Simulation summary

| Formula | Space group | System | Method | Remark | Result | measured |
|---|---|---|---|---|---|---|
| FrK3Br4 | Cmmm, No. 65 | - | DFT-PBEsol | - | ΘD (elastic) 138.1 K | - |
| MoRuNi2 | Pmm2, No. 25 | - | revTPSS | - | DOS near EF (about ±0.2 eV) 0.978 states/eV per atom; Fermi-surface average of vF 2.635 10⁵ m/s | - |
| PbCd3Se2Te2 | Cm | - | HISS | - | computed VBM–CBM gap 1.78 eV | - |
| MgZnIn4O8 | R3m | - | DFT (r2SCAN) | - | computed VBM–CBM gap 1.84 eV | - |
| TlSbF4 | C2, No. 5 | (001) biaxial strain, ε = +2% | MACE-MPA-0 (machine-learned potential) | - | E(ε) − E(0) 0.860 meV atom⁻¹; mean in-plane stress σ∥ (positive = tensile) 0.294 GPa | - |
| Ag2AuIn | F-43m, No. 216 | - | WC | - | DOS near EF (about ±0.2 eV) 0.265 states/eV per atom | - |
| Cs2Li4AsSb | Pmm2, No. 25 | - | HSEsol+SOC | - | lowest zone-centre optic mode frequency (negative when imaginary) 30.65 cm⁻¹ | - |
| L12 MnNi3 | Pm-3m, No. 221 | -1% strain applied along the [110] axis | DFT (r2SCAN) | without LO-TO splitting | highest phonon wavenumber at q = 0 (without LO–TO splitting) 304 cm⁻¹ | - |
| AuTe2S | Cm, No. 8 | - | PET-MAD-S 1.6 (machine-learned potential) | - | volume 26.7 Å3/atom | - |
| Rh2CuPb | Fm-3m, No. 225 | - | hybrid DFT (HSE06) | - | volume 15.2 Å3/atom | - |
| Zr2TiZn | P42/mmc, No. 131 | - | PET-MAD-S 1.6 (machine-learned potential) | - | formation enthalpy -0.08 eV per atom | - |
| Ti3Nb2Cu | P4/mmm | - | DFT (r2SCAN) | - | volume 16.3 Å3/atom | - |
| CsPdBr3 | C2/m, No. 12 | - | DFT (r2SCAN) | - | a-axis lattice constant 7.491 angstrom; cell length b 10.87 angstrom; lattice parameter c 9.261 angstrom; D_calc 4.239 g cm⁻³; ⟨dNN⟩ 2.677 angstrom; conventional unit cell angle β 95.31 degrees | - |
| Ta2ZrCN2 | P3m1, No. 156 | - | DFT (r2SCAN) | - | DOS near EF (about ±0.2 eV) 0.386 states/eV per atom | - |
| chalcopyrite silver gallium selenide | - | under 1.5 GPa | MACE-MPA-0 (machine-learned potential) | - | volume 25.1 Å3/atom | AgGaSe2 (I-42d) at ambient pressure: volume = 24.26 Å³/atom (diffraction) |
| Cs5AuCl4 | I4/mmm, No. 139 | - | AM05 | doubtful: it includes the strain energy of another functional's geometry | formation enthalpy -1.58 eV per atom | - |